With DD-RSH-CAM, we obtain for B1 K3 P2 (C2/c) a theoretical smallest valence-to-conduction band gap at the same k-point of 3.353 eV. Calculations on Mg4 S1 Se2 Te1 (I-42m) with r2SCAN meta-GGA yield a theoretical smallest valence-to-conduction band gap at the same k-point of 3.089 eV. With DSH, we obtain for Br1 Cl1 Ge1 (C2/m) a theoretical smallest valence-to-conduction band gap at the same k-point of 4.080 eV. With HSE12, we obtain for wurtz-stannite Cu$_{2}$CdSiS$_{4}$ a theoretical smallest valence-to-conduction band gap at the same k-point of 2.773 eV and a median ħω of optical transitions of 7.393 eV. Experiment gives Cu2CdSiS4 (Pmn21) a band gap of 2.45 eV (orthorhombic). With M08-SO, we obtain for Cu4P3S4 (P-1) a theoretical smallest valence-to-conduction band gap at the same k-point of 4.678 eV. Calculations on B1 In1 P1 Sb1 (P3m1) (-2.4% strain applied along the [1-100] axis) with Hartree-Fock yield a theoretical smallest valence-to-conduction band gap at the same k-point of 6.536 eV. With r2SCAN meta-GGA, we obtain for In3 Nb1 O7 (C222$_{1}$) a theoretical smallest valence-to-conduction band gap at the same k-point of 1.855 eV. Calculations on Ba1 O12 Sc2 Te4 (P-1) (-2.4% strain applied along the [100] axis) with r2SCAN meta-GGA yield a theoretical smallest valence-to-conduction band gap at the same k-point of 4.004 eV. With evGW0@PBEsol, we obtain for Ba1 Pb2 Te3 (P-3m1) (+1% biaxial (0001) strain at constant perpendicular cell length) a theoretical smallest valence-to-conduction band gap at the same k-point of 1.746 eV and a median ħω of optical transitions of 3.332 eV. Calculations on Bi4 O8 Pb1 Sr1 (Cm) (lattice parameters set to BaSrBi$_{4}$O$_{8}$ values) with HSE06+D3 (remark: doubtful: it relaxed to a cell whose proportions differ from the given one's by over 8%) yield a theoretical smallest valence-to-conduction band gap at the same k-point of 3.624 eV. With vdW-DF, we obtain for As1 I1 Te1 (P3m1) a theoretical smallest valence-to-conduction band gap at the same k-point of 1.178 eV. Calculations on orthorhombic ZnGeN$_{2}$ (Pna2$_{1}$) (uniaxial strain ∥ [100]: +2.25%, transverse dimensions constant) with mBJ yield a theoretical smallest valence-to-conduction band gap at the same k-point of 2.847 eV. Measurements on ZnGeN2 (Pna21) find a band gap of 3.4 eV (vapor-liquid-solid grown, photoluminescence). With DFT (PBEsol), we obtain for Cd2Pb2SSe2Te (Amm2) a theoretical smallest valence-to-conduction band gap at the same k-point of 0.838 eV. Calculations on F6 Li2 Sn1 (R3) (lattice parameters set to Li$_{2}$PbF$_{6}$ values) with HSE06 hybrid DFT yield a theoretical smallest valence-to-conduction band gap at the same k-point of 7.852 eV. With PBEsol+D3, we obtain for C (C2/m) a theoretical smallest valence-to-conduction band gap at the same k-point of 4.869 eV. In the lab, C (diamond, Fd-3m) shows a smallest direct gap of 7.3 eV (Γ25'v to Γ15c). With HSE06 hybrid DFT, we obtain for Ag2 Ge1 Te3 (Cmc2$_{1}$) a theoretical smallest valence-to-conduction band gap at the same k-point of 0.660 eV. Calculations on ordered Al$_{0.25}$Ga$_{0.75}$N (Amm2) with AM05 yield a theoretical smallest valence-to-conduction band gap at the same k-point of 2.392 eV. As measured, Al0.25Ga0.75N (alloy, P63mc) has a band gap of 3.95 eV (film, 106 nm, 300 K, spectroscopic ellipsometry). Calculations on In4 S4 Si1 (Cc) (-1% strain applied along the [010] axis) with GW (G₀W₀@PBEsol) yield a theoretical smallest valence-to-conduction band gap at the same k-point of 0.895 eV. Calculations on Mg3 S4 Se2 Zn3 (P3m1) (+2% strain applied along the [1-100] axis) with r2SCAN50 yield a theoretical smallest valence-to-conduction band gap at the same k-point of 5.623 eV. With rev-vdW-DF2, we obtain for Al2 O7 Ti2 (C2/c) a theoretical smallest valence-to-conduction band gap at the same k-point of 3.697 eV. Calculations on Ba1 O3 Pt1 (Cmcm) with GLLB-SC yield a theoretical smallest valence-to-conduction band gap at the same k-point of 1.571 eV. Calculations on Cd1 In4 Se7 (C2/c) with HSE06 hybrid DFT yield a theoretical smallest valence-to-conduction band gap at the same k-point of 1.099 eV. Calculations on SrSi2-type BaSi$_{2}$ (1.5 GPa) with HSE03 yield a theoretical smallest valence-to-conduction band gap at the same k-point of 0.239 eV. Experimentally, BaSi2 (Pnma) has a smallest direct gap of 1.39 eV (film, 500 nm, 295 K, direct absorption edge from photocurrent spectrum). With HSE06+D3, we obtain for VNO2F6 (Cmmm) (at 0.5 GPa) a theoretical smallest valence-to-conduction band gap at the same k-point of 5.126 eV.